* reidite (ZrSiO4) (I41/a), at 12 GPa: DD-r2SCANH calculated minimum vertical band gap 7.176 eV, median photon energy of the optical transitions 12.83 eV
* FeS (P6_3/mmc): HSE06 (remark: doubtful) calculated minimum vertical band gap 0.477 eV [expt.: FeS (P-62c): band gap 0.1 eV (p-type)]
* MnRh2S4 (Fd-3m): evGW0@r2SCAN calculated minimum vertical band gap 1.440 eV
* Na2Se5 (C2/m): MGGAC calculated minimum vertical band gap 1.637 eV
* LuHfNO2 (Imma): HSE06 calculated minimum vertical band gap 1.791 eV, median photon energy of the optical transitions 7.989 eV
* ordered Sn0.125Si0.875C (R3m), +1% isotropic strain within the (0001) plane: PBEsol calculated minimum vertical band gap 2.353 eV
* beta-MgMoO4 (C2/m), [100] axis strained uniaxially by +1.5%: r2SCANh calculated minimum vertical band gap 5.106 eV [expt.: MgMoO4 (C2/m): optical gap 4.97 eV (the energy at which the edge's Urbach tails converge, from 100 to 500 K, by optical absorption, on a single crystal)]
* PbGe3O8 (C2/m), constrained to the SnGe3O8 lattice: LDA calculated minimum vertical band gap 1.137 eV
* AgCuMgSiSe4 (I-4): SCAN0 calculated minimum vertical band gap 2.711 eV, median photon energy of the optical transitions 7.268 eV
* ordered W0.5Mo0.5O3 (R3m), (0001) plane strained biaxially by -1.5%, remaining dimensions unchanged: HSE06 calculated minimum vertical band gap 3.257 eV, strain energy 7.450 meV per atom, average of the two in-plane principal stresses (tension taken as positive) -5.514 GPa
* C52H32N6 (P-1), under 1 GPa pressure: r2SCAN+D3(BJ) (remark: doubtful: the cell isn't fully relaxed) calculated minimum vertical band gap 1.542 eV
* La3AgO6 (P2/m), constrained to the La3CuO6 lattice: HSE06 calculated minimum vertical band gap 2.669 eV